DFT results

Within PET-OMAD-S (machine-learned potential), InGa3As2Sb2 (Cmm2) is found to have a ΔHf of -0.16 eV per atom.

Within PBEsol, SrLaO4 (C2/m) is found to have a ΔHf of -2.39 eV per atom.

Within PBEsol, Mg2BN2Br (C2/c) is found to have a ΔHf of -1.17 eV per atom.

Within HSE06, La2WN4 (Fddd) is found to have a ΔHf of -1.24 eV per atom.

Within r²SCAN-L, Hf4PdPtNi2Si4 (Pm) is found to have a ΔHf of -0.78 eV per atom.

Within r²SCAN+D3(BJ), InGa2Se3 (C2/m) is found to have a ΔHf of -0.63 eV per atom.

Within PBEsol, Ti12Ir2CuNi (Fm-3) is found to have a ΔHf of -0.36 eV per atom.

Within PET-OMat-S (machine-learned potential), GeSe (Imm2) is found to have a ΔHf of -0.19 eV per atom. Experimentally, GeSe (Pnma) has a formation enthalpy of -50.3 kJ/mol (298.15 K, fluorine combustion calorimetry).

SrNi2Ge (R-3m) was studied in HSE06 (remark: doubtful: it includes the strain energy of another functional's geometry), where its ΔHf equals -0.43 eV per atom.

Within HSE06, CaNiSb2 (P4/nmm) (remark: doubtful: it includes the strain energy of another functional's geometry) is found to have a ΔHf of -0.59 eV per atom.

Within r²SCAN, Hf2ScRh2In3 (Ama2) is found to have a ΔHf of -0.70 eV per atom.

FeMn2Pd2Ni3 (P2/m) was studied in r²SCAN (remark: not the ground state), where its ΔHf equals -0.15 eV per atom.

Within vdW-DF3-opt1, Hf3Zr2C5 (I4/mmm) (remark: doubtful: it includes the strain energy of another functional's geometry) is found to have a ΔHf of -1.04 eV per atom.

Within OFR2, Hf2WTiC4 (R3m) (remark: doubtful: it includes the strain energy of another functional's geometry) is found to have a ΔHf of -0.83 eV per atom.

Within r²SCAN, NaSO2 (P2/c) (remark: doubtful: it includes the strain energy of another functional's geometry) is found to have a ΔHf of -1.59 eV per atom. Experiment gives it a formation enthalpy of -1232 kJ/mol for Na2S2O4 (298.15 K, evaluated thermochemical data).

TiSiNbGe3 (C2) was studied in r²SCAN, where its ΔHf equals -0.39 eV per atom.

InGeTe2 (R-3m) was studied in PBEsol, where its ΔHf equals -0.18 eV per atom.

Zr2TaGe6 (C222) was studied in optB86b-vdW (remark: doubtful: it includes the strain energy of another functional's geometry), where its ΔHf equals -0.47 eV per atom.

Ni3ZnAl2 (P4/mmm) was studied in r²SCAN-L (remark: doubtful: it includes the strain energy of another functional's geometry), where its ΔHf equals -0.53 eV per atom.

W2Se3Te (P2/m) was studied in r²SCAN+D3(BJ), where its ΔHf equals -0.47 eV per atom.

FePt4Ni4 (I4/mmm) was studied in LDA (remark: doubtful: it includes the strain energy of another functional's geometry), where its ΔHf equals -0.09 eV per atom.

Within r²SCAN, Ca2YLu3O8 (Cm) is found to have a ΔHf of -3.67 eV per atom.

ZrW2MoN2 (P4mm) was studied in r²SCAN+SOC (remark: doubtful: it includes the strain energy of another functional's geometry), where its ΔHf equals -0.17 eV per atom.

Mn2Co3Ge (Cmmm) was studied in SevenNet-l3i5 (machine-learned potential), where its ΔHf equals -0.12 eV per atom.

Within PBEsol, In4PAsBi2 (Amm2) is found to have a ΔHf of -0.01 eV per atom.

Ta2Pd18In3Ga (I4/mmm) was studied in HSE06 (remark: doubtful: it includes the strain energy of another functional's geometry), where its ΔHf equals -0.65 eV per atom.

RhCo (I41/amd) was studied in r²SCAN (remark: doubtful), where its ΔHf equals 0.01 eV per atom.

Within r²SCAN+D3(BJ), LaY2ScO6 (Cm) is found to have a ΔHf of -3.78 eV per atom.

GaB2As2Sb (Imm2) was studied in HSE06 (remark: doubtful: it includes the strain energy of another functional's geometry), where its ΔHf equals 0.09 eV per atom.

Nb3SeS (Cmcm) was studied in rev-vdW-DF2, where its ΔHf equals -0.74 eV per atom.

Mn4Co3Ni (I4/mmm) was studied in r²SCAN+rVV10 (remark: doubtful: it includes the strain energy of another functional's geometry), where its ΔHf equals -0.23 eV per atom.

Pt4Ag2SeS5 (Cm) was studied in TPSS (remark: doubtful: it includes the strain energy of another functional's geometry), where its ΔHf equals -0.23 eV per atom.